Computed values

crystal; space group; system; functional; remark; result; experiment
CaRu2Ni3; P6/mmm; -; SevenNet-0 (machine-learned potential); -; enthalpy of formation 0.1 eV atom⁻¹; -
TiS; P-6m2, no. 187; -; r2SCAN; -; "ρ 4.464 g cm⁻³; nearest-neighbor distance averaged over all atoms 2.479 Å; lattice constant a 3.268 Å; cell parameter along the c axis 3.215 Å; mean separation ⟨d⟩ between sulfur and its 6 closest neighbors 2.479 Å"; "a = 3.287, c = 3.21 Å (powder); TiS (P63/mmc): density 4.46 g/cm³"
ZnCdSe₂; P3m1, no. 156; SL with (m, n) = (3, 3); PBEsol; -; "isotropic shear modulus μ (Hill approximation) 19.61 GPa; modulus of elasticity (Hill average) 52.77 GPa; Poisson's ratio νH in the Hill approximation 0.346; longitudinal sound speed in the polycrystalline material 3.880 km/s; transverse acoustic velocity vT in polycrystalline form 1.884 km/s; ΘD (elastic) 214.9 K"; -
PtMg₃; Pm-3m, no. 221; -; TM; -; average volume per atom 17 Å3/atom; PtMg3 (P63/mmc): volume 18.87 Å³/atom (diffraction)
Be₈CoIrAl₂; P-4m2, no. 115; SL with (m, n) = (2, 2); mBJ; -; median optical excitation energy 2.756 eV; -
Cd₂SiGeN₄; P222₁, no. 17; SL with (m, n) = (2, 2); LAK; -; calculated electronic band gap 1.7 eV; -
MgYAu2Zn2; P-3m1; -; PBEsol; -; enthalpy of formation -0.6 eV atom⁻¹; -
HfMn₄Zn; F-43m, no. 216; -; PBEsol+SOC; -; mean density of states in a window of roughly ±0.4 eV centred on EF 1.245 states/eV per atom; -
CrFeNi₈; P4/m, no. 83; SL with (m, n) = (1, 1); SevenNet-l3i5 (machine-learned potential); -; average volume per atom 11 Å3/atom; -
HfAg; P4/nmm, no. 129; -; MACE-MPA-0 (machine-learned potential); -; enthalpy of formation -0.1 eV atom⁻¹; -
CdHgAs₂P₂; C222, no. 21; SL with (m, n) = (2, 2); r2SCAN; -; "ρ 6.021 g cm⁻³; nearest-neighbor distance averaged over all atoms 2.398 Å; lattice constant a 11.18 Å; b 11.19 Å; cell parameter along the c axis 4.630 Å; mean separation ⟨d⟩ between arsenic and its 4 closest neighbors 2.548 Å"; -
AuInGeS4; I-4; -; PBEsol; -; calculated electronic band gap 1.0 eV; -
TaTi; Pmma, no. 51; SL with (m, n) = (2, 2); PBEsol; -; mean density of states in a window of roughly ±0.4 eV centred on EF 1.233 states/eV per atom; -
SrLiCuO₂; Imma, no. 74; SL with (m, n) = (1, 1); rigid-ion Morse (force field); doubtful: it relaxed to a cell whose proportions differ from the given one's by over 8%; B0 62 GPa; -
InGaP₂; P3m1, no. 156; SL with (m, n) = (2, 2); MACE-MPA-0+D3(BJ) (machine-learned potential); -; average volume per atom 23 Å3/atom; -
UNiP2; P4/nmm; -; PBEsol; -; net magnetic moment μ 0.3 Bohr magnetons per atom; -